Simulation summary

A two-dimensional crystal of 3R-niobium diselenide (R3m) (2 layers) was studied in MS2, where its work function φ equals 5.68 eV. As measured, NbSe2 (P63/mmc) has a work function of 5.9 eV.

Within GGA-PBE, a (100)-oriented surface of orthorhombic ordered In$_{0.5}$Ga$_{0.5}$Sb (Pmn2$_1$) (4.5 Å film) is found to have a VBM depth below vacuum of 4.82 eV.

A neutral Pt monovacancy in tetragonal PtCo$_6$Fe (P4/mmm) (32-atom cell, from the pure elements) was studied in SevenNet-0 (machine-learned potential), where its defect formation enthalpy ΔH$_f$ equals 1.46 eV.

Within HSE06@PBE, a (11$\bar{2}$0)-oriented surface of trigonal ordered Cd$_{0.5}$Zn$_{0.5}$S (P3m1) (5.9 Å film) is found to have a computed lowest direct band-gap energy E$_{dir}$ of 3.271 eV.

rhombohedral ordered Sc$_{0.6}$In$_{0.4}$N (R$\bar{3}$m) was studied in PET-MAD-S 1.6+D3(BJ) (machine-learned potential), where its bulk modulus K equals 204 GPa.

Within GGA-PBE, FeB-type hafnium monosilicide is found to have a density of states within about 0.2 eV of the Fermi energy of 0.224 states/eV per atom.

Within PBE+D3(BJ), a two-dimensional crystal of 2H-WSSe (2 layers) is found to have a computed bandgap of 1.03 eV. Experiment gives WSSe (P3m1) an optical gap of 1.9 eV (film, 1 layer, 0 K, photoluminescence).

tetragonal cadmium chloride (P$\bar{4}$m2) was studied in PBE0@PBE, where its computed bandgap equals 5.03 eV. In experiments on CdCl2 (R-3m), the band gap is 6.4 eV (single crystal, near-normal-incidence reflectance).

The neutral F self-interstitial in cubic calcium fluoride (24-atom cell) was studied in WC, where its total magnetization of the cell equals 1 Bohr magnetons and its highest spin magnetic moment among all atomic sites equals 0.467 Bohr magnetons.

Within SCAN, a neutral Li monovacancy in orthorhombic lithium tetrabromoaluminate (Cmmm) (48-atom cell) is found to have a computed widest band gap in the vicinity of the Fermi level of 3.201 eV and a computed occupied-unoccupied gap of 0.000 eV.

Si4GeC3 (P-43m) was studied in r2SCAN+D3(BJ) (remark: doubtful), where its density of states within about 0.4 eV of the Fermi energy equals 0.089 states/eV per atom.

A neutral P-on-Br antisite (2-fold site) in Sc2PBr3 (P4/mmm) (24-atom cell) was studied in GGA-PBE, where its density of states within about 0.4 eV of the Fermi energy equals 0.342 states/eV per atom.

Within PET-OMAD-S (machine-learned potential), a neutral Mo monovacancy (site 2 of 2) in hexagonal SnMo$_3$S$_8$ (P$\bar{6}$m2) (36-atom cell, from the pure elements) (remark: doubtful: it includes the strain energy of another functional's geometry) is found to have a defect formation enthalpy ΔH$_f$ of 6.27 eV.

Within GGA-PBEsol, rhombohedral ordered Ba$_{0.25}$Sr$_{0.75}$F$_2$ (R$\bar{3}$m) is found to have a computed widest band gap in the vicinity of the Fermi level of 6.769 eV and a computed occupied-unoccupied gap of 6.769 eV.

A two-dimensional crystal of α-germanium selenide (3 layers) was studied in DFT-LDA, where its computed lowest direct band-gap energy E$_{dir}$ equals 0.882 eV. When GeSe (Pnma) is measured, the smallest direct gap is 1.52 eV (nanostructure, 4 layers, diffuse reflectance).

Within GGA-PBEsol, a (100)-oriented surface of orthorhombic NiFe$_3$P$_2$ (Pmn2$_1$) (7.0 Å film) is found to have a mean nearest-neighbour distance of 2.210 Å, an extent of the slab's atomic coordinates along the surface normal of 5.979 Å and a minimum distance between any two atoms of 2.174 Å.

Within mBJ, a neutral N monovacancy (site 8 of 8) in monoclinic ordered Ge$_{0.5}$Si$_{2.5}$N$_4$ (Pm) (28-atom cell) (remark: doubtful) is found to have a highest spin magnetic moment among all atomic sites of 0.180 Bohr magnetons.

Within GGA-PBEsol, Cd substituting for In (site 2 of 4) in In4Ga3AlN8 (Cm) (1 in 8) (remark: doubtful) is found to have a total magnetization of the cell of 0.165 Bohr magnetons and a highest spin magnetic moment among all atomic sites of 0.051 Bohr magnetons.

cubic ordered Zn$_{0.5}$Cd$_{0.5}$Mn$_2$S$_4$ (F$\bar{4}$3m) was studied in GGA-PBEsol, where its density of states within about 0.4 eV of the Fermi energy equals 0.651 states/eV per atom, its spin polarisation near the Fermi level equals -68.56 % and its highest spin magnetic moment among all atomic sites equals 2.048 Bohr magnetons.

Within PET-OMAD-S (machine-learned potential), triclinic SnGeSi$_{22}$ (P1) is found to have an atomic volume of 20.6 A^3/atom.

The (100) surface of ZrO2 (Pca21) (10.6 Å film) was studied in SevenNet-l3i5 (machine-learned potential), where its surface energy per unit area equals 1.07 J/m². In the lab, ZrO2 (amorphous) shows a mean surface energy of 0.7 J/m² (surface enthalpy, derived from calorimetric data).

Within PBE+D3(BJ), a neutral Zn monovacancy (site 3 of 3) in trigonal In$_2$Zn$_3$S$_6$ (P3m1) (33-atom cell, from the pure elements) is found to have a defect formation enthalpy ΔH$_f$ of 2.36 eV.

A (10$\bar{1}$0)-oriented surface of trigonal AlSc$_2$N$_3$ (P$\bar{3}$m1) (5.4 Å film) was studied in GGA-PBEsol, where its computed bandgap equals 1.82 eV.

Neutral antisite As on the Sn sublattice in rhombohedral SnZnAsSb (R3m) (28-atom cell, from the pure elements) was studied in GGA-PBEsol, where its defect formation enthalpy ΔH$_f$ equals 0.65 eV.

A (001)-oriented surface of cubic palladium diselenide (12.5 Å film) was studied in optB86b-vdW, where its work function φ equals 5.07 eV. When PdSe2 (puckered pentagonal layered, Pbca) is measured, the work function is 4.88 eV (film, 20 layers, Kelvin probe force microscopy).

Within GGA-PBEsol, neutral Cu at an interstitial site in trigonal GaInNAs (P3m1) (36-atom cell, from the pure elements) is found to have a defect formation enthalpy ΔH$_f$ of 1.57 eV.

A (010)-oriented surface of gamma-alane (7.3 Å film) was studied in HSE06+D3(BJ) (remark: doubtful: the cells may differ in a second way, such as a distortion that only some of them made, so their differences needn't come from the stated change), where its computed bandgap equals 3.84 eV. Experimentally, bulk AlH3 (R-3c) has an optical gap of 3.72 eV (powder, UV-vis diffuse reflectance absorption edge).

cubic Cu$_3$Co (Pm$\bar{3}$m) was studied in MACE-MPA-0 (machine-learned potential), where its transverse acoustic velocity v$_T$ in polycrystalline form equals 2.529 km/s and its Debye temperature from elastic constants equals 371.3 K.

Within GGA-PBEsol, a neutral Hf interstitial in HfZrO4 (P21) (24-atom cell) is found to have a computed widest band gap in the vicinity of the Fermi level of 2.160 eV and a computed occupied-unoccupied gap of 0.325 eV.

A (101)-oriented surface of tetragonal cupric oxide (P4$_2$/mmc) (5.1 Å film) was studied in PBE+D3(BJ), where its density of states within about 0.2 eV of the Fermi energy equals 0.636 states/eV per atom.

Within PET-OMat-S (machine-learned potential), the (11-20) surface of GaAlPSb (P3m1) (6.1 Å film) is found to have a surface energy per unit area of 0.45 J/m².

orthorhombic Ta$_3$Hf$_2$C$_5$ (Immm) was studied in PET-OMat-S (machine-learned potential), where its lowest optical phonon frequency at Γ (imaginary shown as negative) equals 90.19 cm⁻¹.